DFT results

Within GGA-PBEsol, ordered PtGe₀.₅Si₀.₅ [No. 11] is found to have a volume of 15.5 Å³ per atom.
ordered SrHf₀.₅Zr₀.₅O₃ [No. 25] was studied in optB88-vdW (remark: doubtful), where its volume equals 14.3 Å³ per atom.
RuBC [P63mc] was studied in PET-OMat-S (machine-learned potential), where its volume equals 8.5 Å³ per atom.
CdMgSSe [P3m1] was studied in GGA-PBE, where its volume equals 26.4 Å³ per atom.
Ta₂WReS₈ [No. 25] was studied in PBE+D3(BJ), where its volume equals 17.8 Å³ per atom.
CsLaO2 [P4mm] was studied in LDA, where its volume equals 20.6 Å³ per atom.
BiSbTe3 [Pnma] was studied in MACE-MPA-0 (machine-learned potential) (remark: doubtful: it relaxed to a cell whose proportions differ from the given one's by over 8%), where its volume equals 37.5 Å³ per atom.
Within GGA-PBE, ScLuO3 [R-3c] is found to have a volume of 13.7 Å³ per atom.
LuScTe2 [R-3m] was studied in SevenNet-0 (machine-learned potential), where its volume equals 26.6 Å³ per atom.
Within PBE+D3(BJ), ilmenite MgSnO₃ is found to have a volume of 11.7 Å³ per atom.
In experiments on CrF2 (P21/c), the volume is 12.96 Å³/atom (diffraction). CrF₂ [No. 136] was studied in GGA-PBE (remark: not the ground state), where its volume equals 12.8 Å³ per atom.
ordered Ru₂Ge₀.₅Si₀.₅ [No. 187] (at 6 gigapascals) was studied in PET-OMAD-S (machine-learned potential), where its volume equals 13.0 Å³ per atom.